Transverse speed of sound: calculated and measured

### beta-quartz SiO2
| source | value | notes |
|---|---|---|
| MACE-MPA-0 (machine-learned potential) | 3.88 km/s | calculated |
| rev-vdW-DF2 | 4.499 km/s | calculated |
| PBE | 3.534 km/s | calculated |
| CHGNet 0.3.0 (machine-learned potential) | 3.735 km/s | calculated |
| SevenNet-0 (machine-learned potential) | 3.749 km/s | calculated |
| expt. | 4.015 km/s | β-quartz, single crystal, 1000 K, Hill average from single-crystal constants, resonance |

### cubic Sc2O3 (Ia-3)
| source | value | notes |
|---|---|---|
| r2SCAN | 4.75 km/s | calculated |
| expt. | 4.801 km/s | polycrystal, 99.8% dense, ultrasonic pulse-echo |
| expt. | 4.8 km/s | at room temperature, by ultrasonic pulse-echo, on a polycrystal |

### rock-salt RbF (Fm-3m)
| source | value | notes |
|---|---|---|
| rev-vdW-DF2 | 1.96 km/s | calculated |
| PBEsol | 1.917 km/s | calculated |
| optB88-vdW | 1.97 km/s | calculated |
| r2SCAN | 1.91 km/s | calculated |
| LDA | 1.975 km/s | calculated |
| expt. | 1.82 km/s | rock salt, polycrystal |

### fluorite CdF2
| source | value | notes |
|---|---|---|
| LDA | 2.319 km/s | calculated |
| PBEsol | 2.231 km/s | calculated |
| rev-vdW-DF2 | 2.18 km/s | calculated |
| PBE | 2.09 km/s | calculated |
| r2SCAN+rVV10 | 2.35 km/s | calculated |
| expt. | 2.26 km/s | fluorite, 295 K, Hill average of single-crystal constants, ultrasonic pulse |
| expt. | 2.274 km/s | fluorite, 295 K, Hill average of single-crystal constants, ultrasonic pulse |